r2SCAN meta-GGA gives F6FeK2Ni (Pbam, #55) a net moment of 0.00 μB/atom.

DFT (PBE) gives Fe7Ni (Im-3m, #229) (+0.8% biaxial strain parallel to (111)) a net moment of 2.29 μB/atom.

DFT (PBE) gives iron palladium (Pm-3m, #221) (remark: not the ground state) a net moment of 1.70 μB/atom. In the lab, FePd (alloy, Fm-3m) shows a saturation moment per atom of 1.685 μB (magnetic induction).

r2SCAN+rVV10 predicts that FeLi2P2S6 (P312, #149) (+1.5% biaxial strain parallel to (0001)) has a net moment of 0.36 μB/atom.

r2SCAN meta-GGA gives C1b MnPtSb a net moment of 1.39 μB/atom. Experiment gives MnPtSb (F-43m) a saturation moment per atom of 1.33 μB (C1_b half-Heusler).

DFT (PBEsol) gives BrFe2P (R-3m, #166) (under 6 GPa) a net moment of 0.48 μB/atom.

DFT (PBE) gives Fe4Ni3Pt (Cmmm, #65) (-1% uniaxial deformation along [010]) a net moment of 1.63 μB/atom.

r2SCAN meta-GGA gives Na4Ni3O8V (R-3m, #166) a net moment of 0.31 μB/atom.

DFT-LDA gives MnNi (Pm-3m, #221) (same cell size and shape as BeNi) a net moment of 0.27 μB/atom.

DFT (PBEsol) predicts that BiO6Sc2Ti (R3, #146) (same cell size and shape as TiBiFe2O6) has a net moment of 0.09 μB/atom.

DFT (PBE) gives AlFeLa2O6 (P4/mmm, #123) (remark: doubtful: the run may have ended in a false, metastable or unconverged electronic or spin state) a net moment of 0.23 μB/atom.

DFT (PBEsol) predicts that Co4Mn5Ni (P4/mmm, #123) has a net moment of 2.06 μB/atom.

LAK gives AuMn3Zn2 (P-3m1, #164) a net moment of 1.95 μB/atom.

DFT (PBEsol) gives TaNbCo4 (P-6m2) (-1% biaxial strain in the (0001) plane) (remark: doubtful) a net moment of 0.00 μB/atom.

r2SCAN meta-GGA predicts that MnS (I-4m2) has a net moment of 0.00 μB/atom.

PBEsol+U predicts that chromium niobate (Cmmm, #65) (spin-polarized, FM) has a net moment of 0.50 μB/atom.

DFT (PBEsol) predicts that MoFeNi2 (Pmmm) (+3% biaxial strain in the (001) plane) has a net moment of 0.00 μB/atom.

revTPSS gives MnO3Sb (R3m, #160) ((0001) biaxial strain, ε_∥ = -3%, ε_⊥ = 0) a net moment of 0.80 μB/atom.

r2SCAN meta-GGA predicts that K4V2O7 (C2/m) has a net moment of 0.00 μB/atom.

SCAN predicts that AsCe2O2 (I4/mmm, #139) has a net moment of 0.20 μB/atom.

DFT (PBE) gives TaVO4 (I41md) (on the lattice of TaNbO4) a net moment of 0.33 μB/atom.

r2SCAN+rVV10 predicts that a 2D slab of Te4VW (same cell size and shape as TaWTe4) has a net moment of 0.17 μB/atom.

DFT (PBE) gives CrSe4V (Imma, #74) (under 2 GPa) a net moment of 0.35 μB/atom.

RPBE predicts that Co3PtS2Si (R-3m, #166) has a net moment of 0.39 μB/atom.

DFT (PBE) gives Mg2Mn2N (P4/mmm) (+1% uniaxial strain along [100]) (remark: not the ground state) a net moment of 0.90 μB/atom.

PBE+U gives CrVO4-type O4PV a net moment of 0.00 μB/atom.

DFT (PBE) predicts that Hg3NiY10 (P6_3/mmc, #194) has a net moment of 0.00 μB/atom.

optB88-vdW gives MoVS4 (P-6m2) (-3.6% biaxial strain in the (0001) plane) a net moment of 0.08 μB/atom.

DFT (PBEsol) gives AlCo7Mo3Nb2 (R3m, #160) a net moment of 0.07 μB/atom.

r2SCAN meta-GGA predicts that NaFeO2 (C2/m) (+1% uniaxial strain along [001]) has a net moment of 0.00 μB/atom. In the lab, unstrained NaFeO2 (R-3m) shows a saturation moment per atom of 1.25 μB (in a saturating field, pulsed-field magnetization to 25 T).

DFT (PBEsol) predicts that KEuPd5Cu5 (Cmm2) has a net moment of 0.55 μB/atom.

DFT (PBE) predicts that Co2MoW (Cmmm, #65) (same cell size and shape as TaMoCo2) has a net moment of 0.00 μB/atom.